DFT results

According to r²SCAN, a trigonal ordered Ga0.5Al0.5P0.5As0.5(11-20) slab (space group P3m1, No. 156) (7.9 Å thick) has an electron affinity of 3.69 eV.

At the PBE level, rhombohedral PbAl2SnO6 (space group R3, No. 146) shows a formation energy of -2.06 eV/atom.

According to PBEsol, the (100) surface of stishovite (SiO2) (space group P42/mnm) (6.4 Å film) has an ionization energy of 8.73 eV. Experimentally, SiO2 (amorphous) has an ionisation energy of 9.4 eV.

At the RPBE level, K3NaSe2 (space group P-4m2) shows a mean electron effective mass of 0.32 m_e.

According to PBE, Bi substituting for Sn (site 3 of 3) in SnSiC2 (space group P3m1) (11.1% Bi) has a lattice constant a of 3.354 Å, a lattice constant c of 16.72 Å, a mean distance from the doped site to its 4 nearest neighbours of 2.299 Å and a change in volume per atom of 1.549 %.

According to PBE, a neutral Se vacancy in Pb4S3Se (space group R-3m) (32-atom cell) has a theoretical gap between filled and empty levels of 0.000 eV.

At the PBE level, silicon at the phosphorus position (next to 1 B) in trigonal GaB2P3 (space group P3m1, No. 156) (substitution level 1/12) (remark: doubtful: it includes the strain energy of another functional's geometry) shows a substitution energy of 1.05 eV.

According to LDA, InGa5N6 (space group R3) has a theoretical widest gap near the Fermi level of 1.508 eV and a theoretical gap between filled and empty levels of 1.508 eV.

At the PBEsol level, an orthorhombic Cs2Te(001) slab (space group Pnma, No. 62) (11.4 Å thick) shows a mean distance to the nearest neighbour of 3.656 Å, a distance between the film's outermost nuclei of 9.461 Å and a shortest distance between two atoms of 3.600 Å.

According to LDA, tellurium at the antimony position (site 1 of 5) in rhombohedral ordered In0.8Ga0.2Sb (space group R3m, No. 160) (Te doping level: 20%) (remark: doubtful) has a density of states within about 0.4 eV of the Fermi level of 0.258 states/eV per atom.

At the PBEsol level, a D023 ZrAl3(100) slab (space group I4/mmm, No. 139) (10.0 Å thick) shows a mean distance to the nearest neighbour of 2.816 Å, a distance between the film's outermost nuclei of 8.324 Å and a shortest distance between two atoms of 2.783 Å.

According to PBEsol, rhombohedral Cu3TaSe3S (space group R3m, No. 160) has a density of 6.254 g/cm³, a mean distance to the nearest neighbour of 2.351 Å, a lattice constant a of 7.769 Å, a lattice constant c of 9.760 Å, a mean distance from S to its 4 nearest neighbours of 2.301 Å and a mean distance from Se to its 4 nearest neighbours of 2.440 Å.

According to PBE, monoclinic GaP3O9 (space group Cc, No. 9) (remark: doubtful) has a hole mass (harmonic mean over directions) of 3.727 m_e.

According to r2SCAN+rVV10, a hexagonal FePd(10-10) slab (space group P6_3/mmc, No. 194) (7.0 Å thick) (remark: doubtful: it includes the strain energy of another functional's geometry) has a surface energy of 1.88 J/m2.

At the AM05 level, orthorhombic ordered TiGa0.25Al0.75 (space group Pmmm, No. 47) shows a density of states within about 0.4 eV of the Fermi level of 0.874 states/eV per atom.

At the PET-MAD-S 1.6 (machine-learned potential) level, hexagonal TiP (space group P6_3/mmc, No. 194) shows a volume of 15.5 Å³/atom.

At the PBEsol level, a 2D sheet of GaS shows a lattice constant a of 3.584 Å and a height between the outermost atoms of 4.654 Å.

At the PBEsol level, CdZnC4N4S4 (space group I-4) shows a lattice constant a of 11.03 Å and a lattice constant c of 4.681 Å. Experimentally, it has a = 11.135, c = 4.376 Å (X-ray diffraction).

According to HSE06@PBE, a thin film exposing the (001) face of KI (~11 Å thick, outermost K replaced by Cs) has an ionization energy of 5.66 eV.

At the PBE level, a hexagonal TiCrP(10-10) slab (space group P-62m, No. 189) (16.6 Å thick) (remark: doubtful) shows a theoretical band gap of 0.00 eV.

According to PBEsol, a 2D sheet of MgTiO3 has a lattice constant a of 5.141 Å and a height between the outermost atoms of 3.007 Å.

According to PBEsol, hafnium at the niobium position (site 2 of 2) in orthorhombic TaNb2CN2 (space group Imm2, No. 44) (25% Hf-doped, at a (001) biaxial strain of +1.5% (ordered structure's axes)) has a density of states within about 0.4 eV of the Fermi level of 0.379 states/eV per atom.

At the PBE level, the (100) surface of FeB-type TiSi (space group Pnma) (12.9 Å film) shows a work function of 2.91 eV.

According to r²SCAN, tellurium at the phosphorus position in cubic ordered In0.75Ga0.25P (space group P-43m, No. 215) (Te doping level: 12.5%) has a lattice constant a of 5.901 Å, a mean distance from the doped site to its 4 nearest neighbours of 2.821 Å and a change in volume per atom of 5.820 %.